According to PBE, the indium aluminum telluride In<sub>3</sub>AlTe<sub>4</sub> [Cmcm, no. 63] has an E<sub>f</sub> of -0.34 eV atom⁻¹. According to PBE+D3(BJ), a 2D sheet of 2H-NbS<sub>2</sub> (layer count 3) has an energy of cleavage of 0.55 J m⁻². At the PBEsol+D3(BJ) level, a neutral O vacancy (next to 2 Ga and 1 Ge) in alpha-Ga4GeO8 [C2/m] (26-atom cell, from the pure elements) (remark: doubtful: it includes the strain energy of another functional's geometry) shows a formation energy E<sub>f</sub> of 4.82 eV. At the PBEsol0 level, chlorine on the oxygen site (Cl<sub>O</sub>) (site 4 of 4) in magnesium zinc tungsten oxide MgZnW<sub>2</sub>O<sub>8</sub> [P2, no. 3] (1 of 16 replaced) shows a calculated energy gap between occupied and unoccupied states of 2.608 eV, a total spin magnetic moment of the cell of 1 μ_B and a maximum atom-resolved spin moment of 0.355 μ_B. According to r2SCAN, marcasite-type RuSb2 [Pnnm] has an E<sub>f</sub> of -0.29 eV atom⁻¹. As measured, it has a formation enthalpy of -50.39 kJ/mol (powder, high-temperature direct synthesis calorimetry). According to SCAN, the niobium tungsten carbide NbWC [P4/nmm, no. 129] has a DOS within ~0.4 eV of E<sub>F</sub> of 0.481 states/eV per atom. According to r2SCAN, zinc on the aluminum site (Zn<sub>Al</sub>) in Al-Cu compound Al<sub>2</sub>Cu [P-3m1, no. 164] (1 of 18 replaced) has a DOS within ~0.4 eV of E<sub>F</sub> of 0.258 states/eV per atom. At the PET-MAD-S 1.6 (machine-learned potential) level, Sn2CuAu [P-3m1] shows an average volume per atom of 20.7 Å3/atom. At the r2SCAN level, the strontium titanium tin oxide Sr<sub>2</sub>TiSnO<sub>6</sub> [Fm-3m, no. 225] shows an average volume per atom of 12.7 Å3/atom. At the PBE+D3 level, a 2D sheet of In<sub>2</sub>SeS [P3m1, no. 156] (1 monolayer) (remark: doubtful) shows an E<sub>vac</sub> − E<sub>CBM</sub> of 4.40 eV. According to HSE06@PBE, the (110) surface of ZnO [F-43m] (8.1 Å film) has an ionization potential (IP) of 7.39 eV. Experiment gives ZnO (P63mc) an ionisation energy of 7.82 eV (photoemission threshold). According to PBEsol, the (10-10) surface of tantalum nitride TaN [P6<sub>3</sub>/mmc, no. 194] (12.5 Å thick film) has a work function φ of 4.49 eV. Measurements on TaN (phase not stated) find a work function of 4.3 eV (film, approximate, gate metal).